DFT results

FrCuF3 (C2) | r2SCAN | average volume per atom: 17.8 Å³ per atom
ZnIn2S4 (Cmc21) | r2SCAN+rVV10 | average volume per atom: 23.7 Å³ per atom; vs measured: ZnIn2S4 (R3m): volume = 22.65 Å³/atom (diffraction)
HfNi2Be2 (I4/mmm) | r2SCAN | average volume per atom: 11.5 Å³ per atom
Y2ScH3Te3 (P-62m) | r2SCAN+rVV10 | average volume per atom: 18.4 Å³ per atom
Rh4Al3 (R-3) | r2SCAN | average volume per atom: 13.4 Å³ per atom
LiSr2Mg2N3 (P3m1) | r2SCAN | average volume per atom: 14.3 Å³ per atom
AgLa2O4 (I4/mmm) | HSE06 | average volume per atom: 15.2 Å³ per atom
YZr2CuGa2 (Cmcm) | r2SCAN | average volume per atom: 20.1 Å³ per atom
SrMg3TiN4 (Cm) | r2SCAN | average volume per atom: 13.4 Å³ per atom
V2GaC MAX phase | r2SCAN | average volume per atom: 11.8 Å³ per atom
MoSbF8 (C2/m) | r2SCAN+U | average volume per atom: 13.4 Å³ per atom
Mn2GeO4 (I-42m) | r2SCAN+U | average volume per atom: 14.5 Å³ per atom
AgVP2Se6 (C2) | PBE | average volume per atom: 27.1 Å³ per atom; vs measured: volume = 23.35 Å³/atom (diffraction)
CoCl2 (P21/c) | r2SCAN+rVV10 | average volume per atom: 18.2 Å³ per atom; vs measured: CoCl2 (R-3m): volume = 21.09 Å³/atom (diffraction)
K6Ni5Mn6O23 (P-1) | r2SCAN+U | average volume per atom: 12.6 Å³ per atom
monoclinic LiYO2 (P21/c) | PBE | average volume per atom: 13.2 Å³ per atom; vs measured: volume = 12.87 Å³/atom (diffraction)